Simulation summary

Calculations on an atomically thin sheet of orthorhombic MoWTe4 in Pmn2_1 (1 layer) with LDA yield a DOS near EF (about ±0.2 eV) of 0.194 states/eV per atom.
Calculations on rhombohedral YCl in R-3m with r²SCAN+D3(BJ) yield a DOS near EF (about ±0.2 eV) of 1.811 states/eV per atom and an average vF of 0.958 10⁵ m/s.
Calculations on a (110)-oriented surface of B1 ZrN (6.5 Å film) with GGA-PBE yield a DOS near EF (about ±0.2 eV) of 0.493 states/eV per atom.
Calculations on the (100) surface of CoPtNi in Imm2 (4.0 Å film) with GGA-PBE yield a DOS near EF (about ±0.2 eV) of 1.306 states/eV per atom, a spin polarisation in the vicinity of the Fermi level of -71.19 % and a maximum spin magnetic moment on a single atom of 2.048 μB.
With PW91, we obtain for a (0001)-oriented surface of hexagonal NbSi2 (10.9 Å film) a DOS near EF (about ±0.2 eV) of 0.759 states/eV per atom.
Calculations on NiAs-type CrSe in P6_3/mmc with BLYP (remark: not the ground state) yield a DOS near EF (about ±0.2 eV) of 0.539 states/eV per atom, a spin polarisation in the vicinity of the Fermi level of 34.34 % and a maximum spin magnetic moment on a single atom of 3.850 μB. Measurements on it find an ordered moment of 2.9 μB (powder, for Cr, in the basal plane, neutron diffraction).
Calculations on a (10-10)-oriented surface of hcp La in P6_3/mmc (15.9 Å film) with r²SCAN (remark: doubtful: the k-mesh, or the interpolation on it, may be too coarse) yield a DOS near EF (about ±0.2 eV) of 1.630 states/eV per atom.
With GGA-PBEsol, we obtain for a (11-20)-oriented surface of rhombohedral IrRu in R-3m (6.7 Å film) a DOS near EF (about ±0.2 eV) of 1.302 states/eV per atom.
With GGA-PBEsol, we obtain for a (11-20)-oriented surface of trigonal PdTeSe in P3m1 (9.7 Å film) a DOS near EF (about ±0.2 eV) of 0.319 states/eV per atom.
With GGA-PBE, we obtain for the (001) surface of rutile WO2 in P42/mnm (6.7 Å film) (remark: doubtful) a DOS near EF (about ±0.2 eV) of 0.151 states/eV per atom.
With LDA, we obtain for a (111)-oriented surface of fluorite-type NiSi2 (12.5 Å film) a DOS near EF (about ±0.2 eV) of 0.319 states/eV per atom.
With LDA, we obtain for a slab cut parallel to the (001) plane of MoSi2 (about 8 Å thick, with As for the outermost Si) a DOS near EF (about ±0.2 eV) of 0.693 states/eV per atom.